{"formula": "Au2As", "sg": "Fm-3m", "xc": "MACE-MPA-0 (machine-learned potential)", "average volume per atom [A^3/atom]": 21}
{"formula": "monoclinic Zr2P2O", "sg": "C2/m, No. 12", "xc": "MACE-MPA-0 (machine-learned potential)", "average volume per atom [A^3/atom]": 19}
{"formula": "rhombohedral Ir4P4Te3S", "sg": "R3, No. 146", "case": "(0001)-plane biaxial strain: +3%", "xc": "PBEsol", "average volume per atom [A^3/atom]": 18}
{"formula": "Pd4Cu", "sg": "I4/mmm", "xc": "HSE06", "average volume per atom [A^3/atom]": 14}
{"formula": "tetragonal AgPdLu2", "sg": "P4/mmm, No. 123", "case": "+0.5% [110] uniaxial strain", "xc": "PBEsol", "average volume per atom [A^3/atom]": 21}
{"formula": "orthorhombic Ru2MoNb3", "sg": "Cmmm, No. 65", "case": "(001)-plane biaxial strain: -1.5%", "xc": "r²SCAN", "average volume per atom [A^3/atom]": 16}
{"formula": "orthorhombic AlInPSb", "sg": "Pmm2, No. 25", "xc": "LDA", "average volume per atom [A^3/atom]": 26}
{"formula": "CuIn2SnBi", "sg": "P3m1", "xc": "HSE06", "average volume per atom [A^3/atom]": 26}
{"formula": "orthorhombic Cd3PbSeTe3", "sg": "Pmm2, No. 25", "xc": "HSE06", "average volume per atom [A^3/atom]": 37}
{"formula": "alpha-cristobalite germania", "xc": "r²SCAN+rVV10", "average volume per atom [A^3/atom]": 14, "measured": "GeO2 (P42/mnm): volume 9.23 Å³/atom (diffraction)"}
{"formula": "orthorhombic Co3MnLa2Ge4", "sg": "C222, No. 21", "xc": "HSEsol", "remark": "doubtful", "average volume per atom [A^3/atom]": 18}
{"formula": "monoclinic Nb2Ba2O7", "sg": "C2/m, No. 12", "case": "+3% [010] uniaxial strain", "xc": "r²SCAN", "average volume per atom [A^3/atom]": 21}